Formula, Symmetry, Case, Method, Remark, Result, experiment
Nb5Fe, "P4/mmm, No. 123", -, DFT (PBEsol), -, volume per atom 16.3 Å^3/atom, -
Ru2Ga3, "I4/mmm, No. 139", under uniaxial strain of +0.75% in the [100] direction, DFT (PBEsol), without LO-TO splitting, top zone-centre optical mode 239 1/cm, -
ordered ZnHf0.5Ti0.5O3, "R3, No. 146", -, WC, doubtful: it includes the strain energy of another functional's geometry, heat of formation -2.55 eV atom⁻¹, -
TeO2, Fdd2, -, HSEsol, -, theoretical smallest direct gap 5.179 eV, "TeO2 (alpha-TeO2 (paratellurite), P41212): smallest direct gap 3.79 eV (powder, diffuse reflectance spectroscopy)"
TiNbWAl, P4mm, at 2.5 GPa, PET-MAD-S 1.6 (machine-learned potential), -, volume per atom 16.2 Å^3/atom, -
ordered Al3Mo0.5W0.5Co2, "I4/mmm, No. 139", -, DFT (PBEsol), -, lowest zone-center optical phonon frequency (negative if imaginary) 104.8 1/cm, -
LaZr3N4, "Cmmm, No. 65", -, DFT (PBEsol), -, ρ(300 K) 18.4 μΩ cm, -
Zr3MoRu2Si3, Amm2, -, optPBE-vdW, -, density of states within about 0.2 eV of the Fermi energy 0.371 states/eV per atom, -
Ba3Lu4O9, "R32, No. 155", -, MACE-MPA-0+D3(BJ) (machine-learned potential), -, volume per atom 16.1 Å^3/atom, Ba3Lu4O9 (R3): volume 16.24 Å³/atom (diffraction)
ordered Ba0.5Sr0.5F, "R-3m, No. 166", -, DFT (PBEsol), -, heat of formation -2.89 eV atom⁻¹, -
Mg2RuCd, "Imm2, No. 44", -, PBEsol+SOC, -, density of states within about 0.2 eV of the Fermi energy 0.548 states/eV per atom; mean Fermi velocity ⟨v_F⟩ 4.031 10⁵ m/s, -
ordered Sc0.4Ga0.2Al0.4N, "I-4m2, No. 119", -, DFT (PBEsol), -, ε_s 11.2, -
ScRhAu2, "P4/mmm, No. 123", -, DFT (LDA), -, density of states within about 0.2 eV of the Fermi energy 0.165 states/eV per atom, -
CoIn4, "Pm-3m, No. 221", -, hybrid DFT (HSE06), -, density of states within about 0.2 eV of the Fermi energy 0.319 states/eV per atom, -
Be2Cu, "Fd-3m, No. 227", -, PET-OMat-S (machine-learned potential), -, heat of formation -0.16 eV atom⁻¹, -
BaInGa3, "I-4m2, No. 119", +1% equibiaxial strain in (001), hybrid DFT (HSE06), -, lowest zone-center optical phonon frequency (negative if imaginary) 34.91 1/cm, -
Ba2LaNbO6, "R-3, No. 148", "+1.6% (0001) biaxial strain, out-of-plane dimension fixed", DFT (PBEsol), -, ε_s 77.1, unstrained Ba2LaNbO6 (C2/m): static permittivity 45 (Hakki-Coleman resonator)
ordered AuGaSe1.5Te0.5, "C2, No. 5", -, DFT (PBEsol), doubtful: the gap is so narrow that the bands may be inverted, directional harmonic mean hole mass ⟨1/m_h*⟩⁻¹ 0.363 m0, -
Ca2Ag3Au, R-3m, on the lattice of Ca2Pd3Au, hybrid DFT (HSE06), without LO-TO splitting, top zone-centre optical mode 245 1/cm, -
chromium(II) sulfide, "P6_3/mmc, No. 194", -, HSEsol, not the ground state; doubtful, volume per atom 16.2 Å^3/atom, volume 14.81 Å³/atom (diffraction)
NbRh, "P4/mmm, No. 123", +0.8% equibiaxial strain in (100), BEEF-vdW, without LO-TO splitting, top zone-centre optical mode 208 1/cm, -
Hf4C, "Pm-3m, No. 221", -, MS-PBEl, -, volume per atom 18.7 Å^3/atom, -
BiInF4, "C2/c, No. 15", -, DFT (r2SCAN), -, mean Bi-site bond distance (CN = 6) 2.276 Å, -
MoMn2Al, Fm-3m, -3% biaxial strain in the (001) plane, MACE-MPA-0 (machine-learned potential), -, volume per atom 12.6 Å^3/atom, -